First-principles data

TiGe (space group I-4m2)
functional: DFT (PBEsol)
density of states within about 0.2 eV of the Fermi level: 0.379 states/eV per atom

RhCu (space group Cm)
functional: DFT (PBEsol)
remark: doubtful: it includes the strain energy of another functional's geometry
energy relative to the P-6m2 order: -40.56 meV/atom

PbGeSiN4 (space group I212121)
functional: PET-OMAD-S (machine-learned potential)
shear modulus (Hill average): 60.91 GPa
Young's modulus (Hill average): 160.2 GPa
Poisson's ratio (Hill average): 0.316
longitudinal speed of sound in a polycrystal: 5.704 km/s
transverse speed of sound in a polycrystal: 2.961 km/s
elastic Debye temperature: 425.9 K

Cu2InAlSe4 (space group P-3m1)
functional: DFT (PBEsol)
electron effective mass: 0.13 electron masses

niobium phosphide (NbP) (space group I41md), +3% biaxial (001) strain at constant perpendicular cell length
functional: PET-MAD-S 1.6+D3(BJ) (machine-learned potential)
energy relative to the unstrained cell: 35.73 meV/atom
mean in-plane stress, positive in tension: 11.54 GPa

Ge4S2SeTe (space group Pm), biaxially strained by -1% in the (001) plane
functional: HSE06@PBE
remark: doubtful: the step to a band edge, which was taken from another method's bands, may not hold here
calculated band gap: 0.39 eV

Li2AgSb (space group Cmcm)
functional: PBEsol+D3
formation energy: -0.37 eV per atom

PbCaSn2O6 (space group P4/mmm)
functional: TASK
remark: doubtful
hole mass (harmonic mean over directions): 1.691 m_e

LuLaTe6, nanosheet, strained +1.5% along both in-plane axes
functional: vdW-DF-C09
work function: 5.32 eV

Mg3CdCu2Te6 (space group Pm)
functional: DFT (PBE)
density: 4.716 g/cm³
mean distance to the nearest neighbour: 2.703 Å
lattice constant a: 7.710 Å
lattice constant b: 4.459 Å
lattice constant c: 11.04 Å
β of the conventional cell: 90.37 °

Rb3MnZn2F9 (space group P63/mmc)
functional: PBE+U
lattice constant a: 6.074 Å
lattice constant c: 14.88 Å

GeC3O8 (space group C2)
functional: DFT (PBEsol)
mean distance from the Ge site to its 4 nearest neighbours: 1.773 Å

Pb3C2Ge (space group P3m1)
functional: PET-OMat-S (machine-learned potential)
remark: without LO-TO splitting
highest zone-center phonon: 438 cm⁻¹

Co2GeSi (space group P4/mmm)
functional: WC
magnetic moment: 0.23 μB per atom

InAl5N6 (space group P3m1), [0001], [11-20] shear strain component = +5.4%
functional: DFT (PBEsol)
calculated smallest direct gap: 1.411 eV

Ni2NBr (space group P3m1), at 10 GPa
functional: r2SCAN+rVV10
density of states within about 0.2 eV of the Fermi level: 0.902 states/eV per atom

RuCu3 (space group Fm-3m)
functional: DFT-LDA
volume: 11.7 Å³ per atom

T2-Mo5B2Si, at 10 GPa
functional: WC
density of states within about 0.4 eV of the Fermi level: 0.590 states/eV per atom

fluorite CdF2 (space group Fm-3m)
functional: DFT (PBE)
calculated smallest direct gap: 3.425 eV
observed: smallest direct gap = 8.4 eV

TaNbN2 (space group Imm2), biaxially strained by +1.6% in the (001) plane
functional: DFT (PBEsol)
longest distance from Nb to its first shell of neighbours: 2.245 Å
strain normal to the (001) plane: -0.896 %

Sn2S3Te (space group R-3m), +1% uniaxial strain parallel to [11-20]
functional: DFT (PBEsol)
lattice constant a: 7.721 Å
lattice constant c: 17.73 Å
density: 4.984 g/cm³
mean distance to the nearest neighbour: 2.638 Å
shortest distance from S to its first shell of neighbours: 2.574 Å
longest distance from S to its first shell of neighbours: 2.612 Å

HfNbV2O8 (space group P2)
functional: RPBE
density of states within about 0.4 eV of the Fermi level: 0.440 states/eV per atom
spin polarisation near the Fermi level: 99.61 %
largest spin moment on one atom: 1.560 μB

cubic perovskite barium titanate, -1.6% uniaxial strain parallel to [110]
functional: SevenNet-l3i5 (machine-learned potential)
lowest optical phonon at the zone centre (negative if imaginary): -247.6 cm⁻¹

Nb3MoS7Se (space group P3m1), biaxially strained by +0.5% in the (0001) plane
functional: PBE+D3(BJ)
energy relative to the unstrained cell: 0.531 meV/atom
mean in-plane stress, positive in tension: 1.190 GPa

B2 TiPt (space group Pm-3m)
functional: TPSS
density of states within about 0.2 eV of the Fermi level: 1.427 states/eV per atom
mean Fermi velocity: 3.899 10⁵ m/s

cesium aluminate (CsAlO2) (space group Fd-3m)
functional: SCAN
calculated band gap: 5.04 eV

Hf4VCN4 (space group R3m)
functional: DFT (PBE)
volume: 11.3 Å³ per atom

zinc silicon nitride (ZnSiN2) (space group P3m1), biaxially strained by +3% in the (11-20) plane
functional: DFT (PBE)
volume: 11.3 Å³ per atom

ScIn2AlO6 (space group R3), ordering with R3 symmetry, 100% of pairs unlike
functional: DFT (PBEsol)
volume: 11.2 Å³ per atom

LiCa2ReO6 (space group Fm-3m)
functional: r2SCAN meta-GGA
density: 5.459 g/cm³
mean distance to the nearest neighbour: 2.041 Å
lattice constant a: 7.659 Å
mean distance from the Ca site to its 12 nearest neighbours: 2.709 Å

MnFe2Ni9 (space group P4/mmm)
functional: MEAM (force field)
elastic constant C44: 103.9 GPa
Poisson's ratio (Hill average): 0.296
longitudinal speed of sound in a polycrystal: 5.894 km/s
transverse speed of sound in a polycrystal: 3.171 km/s
elastic Debye temperature: 470.3 K

Sn2GeSiO8 (space group P-4m2)
functional: HSE06@PBE
calculated smallest direct gap: 4.415 eV